DFT results

Crystal, Symmetry, Case, Functional, Mean atomic volume [A^3/atom], experiment
RhAuCd2In2, P4/mmm, 4 + 4 superlattice, DFT-PBEsol, 22, -
MgTe, Fm-3m, -, MACE-MPA-0 (machine-learned potential), 27, MgTe (P63mc): volume 32.42 Å³/atom (diffraction)
Ag₂ScAlO₄, P2/m, 1/1 superlattice, DFT-HSE06, 12, -
Cu₃FeSe₂S₂, Cmm2, 1/1 superlattice, HISS, 21, -
PdRhAl₄, P4/mmm, 1/1 superlattice, DFT-PBEsol, 17, -
RbO, Cmce, -, WC, 21, -
TaTiSi4, F222, 1 + 1 superlattice, DFT-r2SCAN, 14, -
MgZrCo₂Ni₂, P4̄m2, 2/2 superlattice, DFT-PBEsol, 13, -